Q: What does DFT-PBEsol give for NdBiO3 in R3c (temperature: 300)?
A: The lattice thermal conductivity along c at 300 K by the Boltzmann equation in PBEsol is 2.61 W/(m K).

Q: What does DFT-PBEsol give for ZrSiO3 in R-3 (temperature: 300)?
A: The lattice thermal conductivity along c at 300 K by the Boltzmann equation in PBEsol is 7.17 W/(m K).

Task: estimate the DFT-PBEsol result for SrAl2O4 in P21 (temperature: 300).
Answer: lattice thermal conductivity along c at 300 K by the Boltzmann equation in PBEsol 2.57 W/(m K)

Q: What does DFT-PBEsol give for Bi₂Mg₂Ca in P3̄m1 (temperature: 300)?
A: The lattice thermal conductivity along c at 300 K by the Boltzmann equation in PBEsol is 4.15 W/(m K).
As measured, Bi2Mg2Ca (P-3m1) has a thermal conductivity of 2.91 W/(m K) (polycrystal, 295 K, less the electrons' part, measured total less Wiedemann-Franz electronic part).

Task: estimate the DFT-PBEsol result for zircon-type lutetium vanadate in I4₁/amd (temperature: 300, grain: 20).
Answer: lattice thermal conductivity along c at 300 K by the Boltzmann equation in PBEsol 7.04 W/(m K)
As measured, LuVO4 (I41/amd) has a thermal conductivity of 8 W/(m K) (single crystal, along c, undoped, approximate literature average).

Task: estimate the DFT-PBEsol result for In7Te10 in R32 (temperature: 300, grain: 50).
Answer: lattice thermal conductivity along c at 300 K by the Boltzmann equation in PBEsol 0.37 W/(m K)

Task: estimate the DFT-PBEsol result for Ga₂Cu₂SeS₃ in C2 (temperature: 300).
Answer: lattice thermal conductivity along c at 300 K by the Boltzmann equation in PBEsol 11.42 W/(m K)

Task: estimate the DFT-PBEsol result for lithium niobite (LiNbO₂) in P6₃/mmc (temperature: 300).
Answer: lattice thermal conductivity along c at 300 K by the Boltzmann equation in PBEsol 5.08 W/(m K)

Task: estimate the DFT-PBEsol result for AlGaCu₂O₄ in P3̄m1 (temperature: 300).
Answer: lattice thermal conductivity along c at 300 K by the Boltzmann equation in PBEsol 48.86 W/(m K)

Task: estimate the DFT-PBEsol result for Mg2CdSe3 in Cc (temperature: 300).
Answer: lattice thermal conductivity along c at 300 K by the Boltzmann equation in PBEsol 4.89 W/(m K)

Task: estimate the DFT-PBEsol result for beta-gallium sesquioxide in C2/m (temperature: 300).
Answer: lattice thermal conductivity along c at 300 K by the Boltzmann equation in PBEsol 15.03 W/(m K)
Experimentally, Ga2O3 (C2/m) has a thermal conductivity of 0.2 W/(cm K) (β).

Task: estimate the DFT-PBEsol result for Y2TeSe2 in Immm (temperature: 300).
Answer: lattice thermal conductivity along c at 300 K by the Boltzmann equation in PBEsol 1.74 W/(m K)

Task: estimate the DFT-PBEsol result for Ca3Ga2Ge4O14 in C2 (temperature: 300).
Answer: lattice thermal conductivity along c at 300 K by the Boltzmann equation in PBEsol 1.40 W/(m K)

Q: What does DFT-PBEsol give for Ti₃Ca₂O₈ in C2/m (temperature: 300)?
A: The lattice thermal conductivity along c at 300 K by the Boltzmann equation in PBEsol is 3.40 W/(m K).

Q: What does DFT-PBEsol give for chalcopyrite silver selenogallate in I4̄2d (temperature: 300)?
A: The lattice thermal conductivity along c at 300 K by the Boltzmann equation in PBEsol is 1.02 W/(m K).
Experiment gives AgGaSe2 (I-42d) a thermal conductivity of 1 W/(m K) (single crystal, along c).

Q: What does DFT-PBEsol give for ordered Cd₀.₈Zn₀.₂Te in R3m (temperature: 300)?
A: The lattice thermal conductivity along c at 300 K by the Boltzmann equation in PBEsol is 3.69 W/(m K).